{"compound": "Na3Fe(PO4)2", "space_group": "C2/m", "experimental value": "Na3Fe(PO4)2 (C2/c): saturation moment per atom = 0.375 μB (powder, in a saturating field, 1.4 K, pulsed-field magnetisation to 50 T)", "method": "r²SCAN", "site magnetic moment (max.) [Bohr magnetons]": 3.97, "magnetization [T]": 0.00, "lowest energy among non-FM spin configurations, referenced to FM [meV per magnetic atom]": -10}
{"compound": "barium copper scandium selenide BaCuScSe₃", "space_group": "#63", "method": "PBE", "calculated density [g/cm^3]": 5.47, "decomposition energy (negative if stable) [meV per atom]": -51, "E_coh [eV per atom]": 4.40}
{"compound": "rubidium scandium hafnium oxide RbScHf₂O₆", "space_group": "#164", "method": "G0W0 from r2SCAN (with r2SCAN's spin-orbit coupling added)", "theoretical min. direct gap (G0W0, incl. SOC) [eV]": 6.15, "theoretical minimum direct gap minus fundamental gap from G0W0 with spin-orbit coupling [eV]": 0.38}
{"compound": "BaIrPdAs2", "space_group": "I4/mmm", "method": "r²SCAN", "volume per atom [A^3/atom]": 21.9}
{"compound": "cesium vanadium telluride CsVTe₃", "space_group": "#194", "method": "PBE", "calculated density [g/cm^3]": 5.18, "decomposition energy (negative if stable) [meV per atom]": 26, "E_coh [eV per atom]": 3.19, "electronic DOS g(EF) [per eV per atom]": 1.04}
{"compound": "MgFe₂O₄ (magnesium ferrite)", "space_group": "#160", "method": "HSE06", "electronic band gap at the HSE06 level [eV]": 2.55}
{"compound": "Ge₃Si₂O₁₀", "space_group": "#174", "method": "PBE", "calculated density [g/cm^3]": 2.16, "decomposition energy (negative if stable) [meV per atom]": 33, "E_coh [eV per atom]": 5.47}
{"compound": "Ho2S3", "space_group": "R-3", "method": "r²SCAN", "remark": "4f moments left out", "net magnetic moment μ [μB per atom]": 0.00}
{"compound": "FrCsSe2", "space_group": "I-4m2", "method": "HSE06", "theoretical smallest direct band-gap energy Eg,dir [eV]": 2.00}
{"compound": "Cu₃CrI₄Br₂", "space_group": "#1", "method": "r2SCAN+rVV10", "theoretical smallest direct band-gap energy Eg,dir [eV]": 0.58}
{"compound": "intermetallic LaCu₄Be₂", "space_group": "#139", "method": "r²SCAN", "net magnetic moment μ [μB per atom]": 0.00}
{"compound": "Li₂Y₄As₂Te₃", "space_group": "#44", "method": "PBE", "formation energy per atom [eV per atom]": -1.32}